According to DFT (r2SCAN), Mn3Sn2 [Pnma] (+1.8% shear strain between [100] and [010]) has a density of states within about 0.4 eV of the Fermi level of 0.596 states/eV per atom, a spin polarisation near the Fermi level of -44.37 % and a largest spin moment on one atom of 3.809 μB. When unstrained Mn3Sn2 (Pnma) is measured, the ordered moment is 2.3 μB (powder, for Mn, neutron diffraction at low temperature). According to DFT (r2SCAN), Nb$_{2}$Ti [P6$_{3}$/mmc] has a density of states within about 0.4 eV of the Fermi level of 1.429 states/eV per atom. At the DFT-PBEsol level, Ni$_{2}$UB$_{2}$C [I4/mmm] (uniaxial [110] strain of +2.25%, laterally clamped) shows a density of states within about 0.4 eV of the Fermi level of 1.024 states/eV per atom, a largest spin moment on one atom of 1.119 μB, an energy relative to the unstrained cell of 6.886 meV/atom and a uniaxial stress, positive in tension of 9.050 GPa. According to DFT-PBEsol, RhW [Amm2] has a density of states within about 0.4 eV of the Fermi level of 0.849 states/eV per atom and a highest zone-centre vibration of the computed cell of 232.9 cm⁻¹. At the DFT-PBEsol level, CuUKSe$_{3}$ [Cmcm] shows a density of states within about 0.4 eV of the Fermi level of 0.990 states/eV per atom, a spin polarisation near the Fermi level of 98.35 % and a largest spin moment on one atom of 2.039 μB. According to DFT-PBEsol, In$_{9}$Mn$_{3}$Y [C2/m] has a density of states within about 0.4 eV of the Fermi level of 0.661 states/eV per atom, a spin polarisation near the Fermi level of -36.14 % and a largest spin moment on one atom of 3.075 μB. According to DFT-PBEsol, CuRh$_{5}$Mn$_{2}$ [I4/mmm] (at 16 gigapascals) (remark: not the ground state) has a density of states within about 0.4 eV of the Fermi level of 1.176 states/eV per atom and a largest spin moment on one atom of 2.673 μB. At the GAM level, Sn$_{4}$Ni$_{6}$Pd [P3m1] shows a density of states within about 0.4 eV of the Fermi level of 0.579 states/eV per atom. At the DFT (r2SCAN) level, Sc3IrZn2 [I4/mmm] (I4/mmm order with 67% unlike pairs) shows a density of states within about 0.4 eV of the Fermi level of 0.526 states/eV per atom and an energy relative to the P4/mmm order of -20.25 meV/atom. At the vdW-DF-C09 level, G-phase Al$_{12}$Mn shows a density of states within about 0.4 eV of the Fermi level of 0.290 states/eV per atom. According to DFT-PBEsol, Hf3NbO8 [Cmmm] (+4.5% uniaxial strain along [010]) has a density of states within about 0.4 eV of the Fermi level of 0.393 states/eV per atom, an energy relative to the unstrained cell of 28.85 meV/atom and a uniaxial stress, positive in tension of 19.92 GPa. At the DFT (r2SCAN) level, Bi$_{4}$Rh$_{3}$CoP$_{4}$ [P1] ((100)-plane biaxial strain: -2%) (remark: doubtful: the average over energy may be far from the value at the Fermi level itself, and can even change the other way) shows a density of states within about 0.4 eV of the Fermi level of 0.193 states/eV per atom.